First-principles data

Q: What does r2SCAN+SOC give for a Pt dopant on an Ag site in Ag₄Zn intermetallic (C2/m) (on 1 of 24 sublattice sites) (remark: doubtful: it includes the strain energy of another functional's geometry)?
A: The substitution energy is -0.45 eV.

Task: estimate the SevenNet-l3i5+D3(BJ) (machine-learned potential) result for ordered Si₀.₇₅Ge₀.₂₅SSe (P1).
Answer: bulk modulus B 15 GPa

Q: What does r2SCAN give for Tl5F3Br2 (C2/m)?
A: The V/N is 28.7 Å^3/atom.

In the lab, AlAs (F-43m) shows a volume of 22.67 Å³/atom (diffraction).
Q: What does PET-OMat-S (machine-learned potential) give for WZ aluminium arsenide?
A: The V/N is 23.6 Å^3/atom.

Q: What does HSE06 give for a neutral S vacancy (next to 2 Ti and 1 Zr) in a sheet of Zr₂TiS₆ (zirconium titanium sulfide) (27-atom host supercell) (remark: doubtful: the cells may be in different spin or electronic states, so their differences needn't come from the stated change)?
A: The ionization energy is 5.51 eV.

Task: estimate the HSE06 result for a (100) slab of Y₂HfGa₂ intermetallic (thickness t ≈ 14 Å (ordered-cell indices)).
Answer: calculated band gap E_g 0.00 eV

Task: estimate the r2SCAN result for a Cl dopant on a Se site in Y₄AsSe₃ (Pm3̄m) (on 1 of 12 sublattice sites).
Answer: substitution energy 1.39 eV

Q: What does r2SCAN give for the tetragonal calcium dichloride (101) surface (3.5 Å slab)?
A: The ionization energy is 7.00 eV.

Q: What does r2SCAN give for a (010) slab of IrAsTe (≈12 Å thick, Te → S substitution at the outermost Te sites)?
A: The ionization energy is 5.67 eV.

Task: estimate the rVV10 result for a 2D sheet of Nb₃SBr₇ (P3m1) (2L) (remark: doubtful).
Answer: E_vac − E_CBM 5.94 eV

Task: estimate the HSE06 result for a (100) film of SrPd2Si2 (about 8 Å thick, with Zn for the outermost Pd).
Answer: calculated band gap E_g 0.00 eV

Task: estimate the TPSS result for the (112̄0) face of FrKI₂ (francium potassium iodide) (R3̄m) (13.0 Å slab).
Answer: ionization energy 5.19 eV

Q: What does PBEsol+U give for NiV₂O₆ (nickel(II) metavanadate) (Amm2)?
A: The calculated band gap E_g is 1.98 eV.

Q: What does LDA give for the (110) surface of HfNb2Mo (P4/mmm) (9.1 Å film)?
A: The electronic density of states near the Fermi level (within about 0.2 eV) is 1.010 states/eV per atom.

Task: estimate the PBEsol result for a neutral Sb vacancy in Pb₂YSbO₆ (C2/m) (40-atom supercell, referenced to the pure elements).
Answer: formation energy E_f 10.12 eV

Task: estimate the r2SCAN result for LaAlGe (lanthanum aluminum germanide) (P6̄m2).
Answer: electronic density of states near the Fermi level (within about 0.4 eV) 0.264 states/eV per atom